First-principles data

compound	symmetry	case	theory	remark	result	experiment
amorphous InGaZnO4	-	O atom (bonded to 1 In, 1 Ga and 2 Zn; 3.33 Å from the defect) at an O vacancy holding one H (charge -1; as H on metal; the missing O was bonded to 2 In, 1 Ga and 1 Zn; nearest metals In at 2.1 Å, Ga at 2.1 Å, Zn at 2.2 Å, In at 2.3 Å and Zn at 3.3 Å)	HSE06 on r2SCAN geometries	such values missed their lab check; a learned potential made the glass; it may ionize in a larger cell; metals trap two of the electrons, and in HSE06 such forms are almost never as stable as charge +1	C_Q (e²qQ/h) of ¹⁷O 2.35 MHz	-
Cr–Y pair (neutral atoms, isolated)	-	most stable electronic state found within the spin-unrestricted approach	scalar-relativistic r2SCAN	-	net unpaired electron count at an internuclear distance of 0.6 Å 1; net unpaired electron count at an internuclear distance of 0.7 Å 1; net unpaired electron count at an internuclear distance of 0.8 Å 1; net unpaired electron count at an internuclear distance of 0.9 Å 1; net unpaired electron count at an internuclear distance of 1 Å 1; net unpaired electron count at an internuclear distance of 1.1 Å 1	-
alpha-quartz SiO2	P3221	interstitial C, net spin 0 μB at charge 0 and 1 μB at charge -1	HISS	-	mass-weighted structural difference ΔQ = (Σ m_i ΔR_i²)^½ between charge states 0 and -1 5.93 amu^½ Å; ΔR_max between charge states 0 and -1 0.63 Å	-
amorphous In-Ga-Zn oxide (In:Ga:Zn = 1:1:2)	-	O atom (bonded to 4 In; 2.77 Å from the defect) at an O vacancy holding one H (charge +1; as H on metal; the missing O was bonded to 2 In and 2 Zn; nearest metals Zn at 1.8 Å, In at 2.1 Å, In at 2.3 Å, Zn at 2.5 Å and In at 3.1 Å)	HSE06 on r2SCAN geometries	such values missed their lab check; a learned potential made the glass	C_Q (e²qQ/h) of ¹⁷O 4.78 MHz	-
orthorhombic ZrSi	Cmcm, orthorhombic	Zr excess of 0.2 at.%	PBEsol + transition-state theory with r2SCAN vibrations	the same calculation in r2SCAN missed its lab check on diffusion in compounds; a lower path may exist	local Arrhenius slope at 300 °C, as an activation energy, of the net-transport (not tracer) diffusivity of Zr in the b direction 4.49 eV; base-10 logarithm of the net-transport diffusion coefficient of zirconium along [010], as distinct from its tracer value, in cm²/s at 100 °C -63.3; base-10 logarithm of the net-transport diffusion coefficient of zirconium along [010], as distinct from its tracer value, in cm²/s at 300 °C -42.1; base-10 logarithm of the net-transport diffusion coefficient of zirconium along [010], as distinct from its tracer value, in cm²/s at 400 °C -36.2	-
aqueous conversion of [Co(CH2N5)(H2O)5]²⁺ (octahedral, quintet, ligand bound by 1 ring N) to [Co(CH3N5)(OH)(H2O)4]²⁺ (octahedral, singlet, ligand bound by 1 ring N, protonated at ring N)	-	balanced by liquid water; ligand, in any protonation state: 5-aminotetrazolate	PBE0-D3(BJ)/SMD//B3LYP-D4 with no outer waters	not checked against measurements; a ligand is largely a radical, so the oxidation state is only formal	change in standard Gibbs free energy at 25 °C 53.4 kJ mol⁻¹	-
amorphous Si3N4 with surface densities of 4.3 NH2 and 4.3 NH per nm²	-	reaction Hf(NMe2)4 → HfC8H24N4* (in which the surface's N-Si bond parts; Hf(NMe2)4 = tetrakis(dimethylamido)hafnium), lateral cell area: 1.16 nm²	r2SCAN+rVV10	one patch of a glass that a learned potential made; the slab has a lower form	N–Si separation at the saddle point for the bond that forms 2.48 Å; N–Si separation at the saddle point for the bond that breaks 2.26 Å; lower bound on the imaginary frequency of the transition state 215 cm-1	-
tetragonal Cd2SrGe2	I4/mmm, tetragonal	-	DFT-r2SCAN	-	a-axis lattice constant 4.536 Å; unit cell dimension c 11.626 Å	a = 4.56, c = 11.63 Å (diffraction)
cubic C	Fd-3m, cubic	B substituting for C at the 30° Shockley partial, Burgers vector 1/6⟨112⟩, line along ⟨110⟩, glide plane (111), core structure: glide set, with its core atoms paired along the line, one defect per 10.1 Å of line	dielectric-dependent r2SCAN hybrid on r2SCAN geometries	the same calculation in r2SCAN missed its lab check in Si	dislocation binding energy of the defect with charge -1, positive if attractive 0.57 eV	-
HfSiO4	I41/amd	vacancy of Si, net spin 4 μB at charge +2 and 3 μB at charge +1, in a metastable form at charge +1	DD-r2SCAN	the same atoms are lower as another defect; such values missed their lab check	vertical emission energy for recombination of a conduction band electron with the defect in charge state +2 5.80 eV; vertical photoionisation energy for hole release from charge state +2 2.79 eV	-
CsCl-type CdLu	-	structure optimized with r2SCAN	LAK + Boltzmann transport with a constant mean free path	the same calculation in r2SCAN missed its lab check; the mean Hall coefficient's sign depends on the scattering that is assumed	ordinary Hall coefficient for ω_cτ ≪ 1 at 295 K (R_H < 0 for electrons) 1.19 ×10⁻¹⁰ m³/C	-
aqueous [SiO(C3H4O3)(OH)2]²⁻ ion	-	tetrahedral, singlet, ligand bound by 1 alcohol O; ligand, in any protonation state: L-lactate	ωB97M-V/SMD//B3LYP-D4 with no outer waters	-	IAO-derived charge on the silicon atom 1.85 e; intrinsic atomic orbital charge on the L-lactate ligand -1.47 e; mean IAO charge of the hydroxo ligands -0.57 e; oxo ligand charge (IAO) -1.24 e; net atomic charge of the most positive H from IAO population analysis 0.407 e	-
a-Al2O3	-	reaction Al-O + H2 → Al-H + H-O of one molecule with one Al-O bond, at one 1.83 Å bond picked for a low transition state and for a low product, with the attacked Al bonded to 5 O, and the leaving O to 3 Al at angles of 118° and 148° to the bond, at the transition state	r2SCAN+rVV10	a learned potential made the glass; other bonds change too	net atomic charge on the attacked Al (Bader) 2.50 e; partial charge (Bader) on the leaving O -1.55 e; Bader charge of the molecule's attacking hydrogen -0.51 e; q_Bader(transferred H) 0.40 e	-
the transition state in the aqueous cleavage of the Ga-O bond of Ga(OH)2(H2O)-OZn(OH)(H2O)2 (a cluster model of an oxide of In, Ga, Zn or Sn, such as IGZO or ITO) by acid hydrolysis with H3O⁺	-	3 further explicit waters, etchant at 1 mol/L, hydrolysis; at this point: Ga-O breaks	ωB97M-V/SMD//B3LYP-D4	-	Wiberg bond index (WBI) for the Ga-O bond to the departing group 0.10; IAO charge on the central Ga atom 1.37 e; IAO partial charge of the leaving oxygen atom -1.03 e	-
short-circuited NiSi2(111)/ZnO(0001)/NiSi2(111) capacitor with a wurtzite film and Si-terminated electrodes	-	8 cation planes thick, fluorite-type NiSi2 strained to fit the film, abrupt single-domain model, planes counted from the interface that the polarization points away from	r2SCAN+rVV10	not checked against measurements	out-of-plane polar cation–anion displacement in cation layer 1 0.60 Å; out-of-plane polar cation–anion displacement in cation layer 2 0.64 Å; out-of-plane polar cation–anion displacement in cation layer 3 0.65 Å; out-of-plane polar cation–anion displacement in cation layer 4 0.64 Å; out-of-plane polar cation–anion displacement in cation layer 5 0.64 Å; out-of-plane polar cation–anion displacement in cation layer 6 0.64 Å	-
ZB AlN containing 83.3% gallium (cation basis)	-	stress-free, Ga40Al8N48 SQS supercell, one configuration	r2SCAN+rVV10	-	Q_Bader(Ga), mean 1.65 e; Q_Bader(Al), mean 2.49 e; Q_Bader(N), mean -1.79 e	-
MoOI4(ads) → MoI4(ads) + O(ads) on Si-terminated tetragonal MoSi2(112)	-	-	r2SCAN+rVV10//rev-vdW-DF2	the same calculation in rev-vdW-DF2 missed its lab check; an earlier saddle may be higher	saddle-point energy with respect to the gaseous reactant -4.37 eV	-
Si-doped o-ZrO2 (Pca2₁) at 12.5% of the cation sites, with the dopants layered in successive adjacent cation planes perpendicular to a	-	σ = 0, Zr28Si4O64 simulation cell, monodomain, direction 1 = longest axis, direction 3 = +P defined from the fluorite structure	DFT-HSE06	not checked against measurements	C11 311 GPa; C22 380 GPa; C33 381 GPa; C23 143 GPa; C13 103 GPa; C12 137 GPa	-
In3AlAs4	P-43m	Ti on Al's site, an ordered alloy	DD-RSH-CAM	this method missed its lab check	most positive stable charge 1 e; lowest stable charge state q 0.00 e	-
RuAl(110) slab, initially bare, with Br surface coverage of 8.0 atoms per square nanometre	-	lateral cell area of 1.00 nm²	r2SCAN+rVV10	from a provisional projection; r2SCAN+rVV10's magnetism here may be an artefact	mean Br-Ru ICOHP (added Br bonded to 1 Al and 2 Ru) -1.46 eV; mean Br-Ru bond order ICOBI (added Br bonded to 1 Al and 2 Ru) 0.27; mean Br-Al ICOHP (added Br bonded to 1 Al and 2 Ru) -4.02 eV; mean Br-Al bond order ICOBI (added Br bonded to 1 Al and 2 Ru) 0.51	-
gas-phase dissociative ionization e⁻ + ZrCl3(OPh) → ZrCl2(OPh)⁺ + Cl + 2 e⁻	-	-	ωB97M-V//ωB97X-D3(BJ)	not checked against measurements	thermochemical threshold at 0 K 12.14 eV	-
aqueous-phase Si–N bond rupture by the F⁻ ion at a corner Si(NH2)-NH linkage (silicon nitride modelled as a Si4(NH)6 cage with H on its other corners)	-	with 3 extra explicit water molecules and 1 M etchant, via an associative route	ωB97M-V/C-PCM//B3LYP-D4	this method missed its lab check; the change with temperature is unreliable; ωB97M-V's Si-N barriers are far below those from measured etch rates	lg(k/s⁻¹) per bond from Eyring theory at 80 °C and c(etchant) = 1 mol/L 2.2	-
reaction Ti(CH3NCH2)(N(CH3)2)* → Ti(N(CH3)2)* + CH3NCH2* on Si-terminated C54-TiSi2(111)	-	-	harmonic transition-state theory on optB88-vdW//rev-vdW-DF2	the same calculation in rev-vdW-DF2 missed its lab check on barriers	base-10 logarithm of the forward reaction rate constant in s⁻¹ at 200 °C 5.1; base-10 logarithm of the forward reaction rate constant in s⁻¹ at 300 °C 6.4; base-10 logarithm of the forward reaction rate constant in s⁻¹ at 400 °C 7.3; lg(k_rev/s⁻¹) at 300 °C, site-normalised, unit coverages 3.9	-
clean Si(001)-2×1, strained by +3.0% in its plane	-	reaction As (second layer) + Si (top layer) → As (top layer) + Si (second layer) (direct exchange between the top two layers; the two bonded atoms swap places directly, with no adatom or vacancy to help), 2.51 nm² cell	HSE06-D3(BJ)//r2SCAN+rVV10	not checked against measurements; a bare dimer is flat rather than buckled in some state; a structure isn't fully relaxed; its electronic state is in doubt; on this stretched face a flat dimer may be lower	reaction energy ΔE -0.77 eV	-